Calculated properties

r²SCAN run on A15 Nb3Te finished: calculated band gap = 0.00 eV [measured: band gap = 0 eV (A15, a metal, no gap)]
r²SCAN run on Ta2VFe2Co (C2/m, #12) (remark: doubtful) finished: mean distance from Fe to its 12 nearest neighbours = 2.647 Å, mean distance from Co to its 12 nearest neighbours = 2.646 Å
PET-OMat-S (machine-learned potential) run on Al2B4AsP5 (Cm, #8) finished: shear modulus (Hill average) = 82.68 GPa, Young's modulus (Hill average) = 198.8 GPa, highest zone-centre vibration of the computed cell = 721.4 cm⁻¹, energy of mixing from AlB2As3 and AlB2P3 in the P3m1 structure = 0.960 meV/atom, Poisson's ratio (Hill average) = 0.203, Vickers hardness (empirical estimate) = 12.48 GPa
LDA run on Al4NPSb2 (Pm), on the lattice of Al4NPAs2 finished: density of states within about 0.2 eV of the Fermi level = 0.123 states/eV per atom
DD-RSH-CAM run on α-rubidium azide finished: calculated band gap = 7.91 eV
r2SCAN+rVV10 run on MgZn4SSe4 (I-4m2, #119), fixed CdZn4SSe4 cell finished: calculated smallest direct gap = 2.137 eV
PBEsol+DMFT run on LaRhBiO6 (P312, #149) finished: largest lasting moment of a d shell in the paramagnet = 0.695 μB, largest instantaneous moment of a d shell = 1.432 μB, mass enhancement of the quasiparticles = 2.065
MS2 run on LaBN2 (R-3m) (remark: doubtful: it includes the strain energy of another functional's geometry) finished: formation energy = -1.34 eV per atom
PBEsol run on MgSc2HfO6 (R3, #146) finished: shear modulus (Hill average) = 80.42 GPa, Young's modulus (Hill average) = 208.5 GPa, elastic constant C11 = 304.7 GPa, elastic constant C12 = 145.4 GPa, elastic constant C13 = 102.8 GPa
MACE-MPA-0 (machine-learned potential) run on LaRhPt (Imma, #74) (remark: without LO-TO splitting) finished: highest zone-center phonon frequency = 201 cm⁻¹
mTASK run on SrCaPCl (P3m1, #156) finished: mean electron effective mass = 0.73 electron masses
PBEsol run on In2AlGa3P6 (P1, #1) finished: Vickers hardness (empirical estimate) = 6.573 GPa, longitudinal speed of sound in a polycrystal = 5.745 km/s, transverse speed of sound in a polycrystal = 3.243 km/s, elastic Debye temperature = 384.5 K
OFR2 run on Zr3Ta2AlC2 (P3m1, #156) (remark: doubtful: it includes the strain energy of another functional's geometry) finished: formation energy = -0.53 eV per atom
AM05 run on ordered InP0.4As0.6 (Imm2, #44) (remark: doubtful: it includes the strain energy of another functional's geometry) finished: formation energy = -0.21 eV per atom
MACE-MPA-0 (machine-learned potential) run on MnIn (P4/mmm, #123) finished: lowest optical phonon at the zone centre (negative if imaginary) = 129.8 cm⁻¹
r²SCAN run on magnesium metastannate (MgSnO3) (Cmcm, #63) finished: mean electronic relative permittivity = 3.800, long-wavelength refractive index (mean over directions) = 1.950
rSCAN run on Li3AsSe3S (Cm, #8), fixed Li3SbSe3S cell finished: calculated smallest direct gap = 1.735 eV
r2SCAN+rVV10 run on Pb2VO4 (I4/mmm) finished: formation energy = -1.84 eV per atom
PBEsol run on La2CoRh2Ni (C2/m, #12), uniaxial strain ∥ [010]: +1.6% (remark: without LO-TO splitting) finished: highest zone-center phonon frequency = 247 cm⁻¹
r2SCAN+D3(BJ)-ATM run on SrNbNO2 (P4mm, #99), shear strain of +4.5% between the [100] and [001] directions finished: static dielectric constant = 25.3
HSE06 run on BaRh2Sn (R-3m) finished: density of states within about 0.2 eV of the Fermi level = 0.393 states/eV per atom, mean Fermi velocity = 6.070 10⁵ m/s
r²SCAN run on Fr2AsIBr4 (I4mm, #107) (remark: without LO-TO splitting) finished: highest zone-center phonon frequency = 229 cm⁻¹
HSE06@PBE run on LiZnN (F-43m), -1% uniaxial strain along [111] finished: calculated band gap = 1.94 eV [measured: unstrained LiZnN (F-43m): band gap = 1.91 eV (at an unstated temperature)]
PBEsol run on Cd5HgSe2Te4 (C2) finished: volume = 32.1 Å³ per atom